TaVSn2Se8 (P-1) was studied in optB88-vdW, where its N(E) within ~0.4 eV of EF equals 0.456 states/eV per atom, its spin polarisation near the Fermi level equals 40.31 % and its largest local spin magnetic moment μ_spin equals 1.593 μB.

Within PBEsol+SOC, the uranium palladium antimonide UPdSb₂ (P4/nmm, no. 129) is found to have a N(E) within ~0.4 eV of EF of 1.457 states/eV per atom, a largest local spin magnetic moment μ_spin of 1.419 μB and a largest magnitude of the atomic orbital moment μL of 2.449 μB.

Within SCAN+rVV10, Ba3Ag3Cd2GaGe6 (F222) is found to have a N(E) within ~0.4 eV of EF of 0.270 states/eV per atom.

Within WC, the zinc vanadium oxide ZnV₂O₄ (I4₁/amd, no. 141) is found to have a N(E) within ~0.4 eV of EF of 0.612 states/eV per atom and a largest local spin magnetic moment μ_spin of 1.506 μB. When ZnV2O4 (I41/amd) is measured, the ordered moment is 0.65 μB (for V, 1.8 K, neutron powder diffraction).

ordered FeS₀.₅Te₀.₁₂₅Se₀.₃₇₅ (I4mm, no. 107) (+2.4% uniaxial deformation along [100]) was studied in rev-vdW-DF2, where its N(E) within ~0.4 eV of EF equals 0.784 states/eV per atom, its E_strain equals 2.354 meV per atom and its uniaxial normal stress (compression negative) equals 2.001 GPa.

ordered LaLiSi₀.₂₅Ge₀.₇₅ (C2, no. 5) (with the lattice vectors of La₄Zn₄SiGe₃) was studied in r2SCAN, where its N(E) within ~0.4 eV of EF equals 0.799 states/eV per atom.

the terbium platinum arsenide TbPtAs (P4₂/mmc, no. 131) was studied in PBEsol, where its N(E) within ~0.4 eV of EF equals 2.426 states/eV per atom, its spin polarisation near the Fermi level equals -77.41 %, its largest local spin magnetic moment μ_spin equals 5.734 μB and its energy relative to the F4̄3m ordering equals 352.1 meV per atom.

Within optPBE-vdW, Hf2CoNiSi2Ge2 (Pm) (Pm order with 75% unlike pairs) is found to have a N(E) within ~0.4 eV of EF of 0.423 states/eV per atom.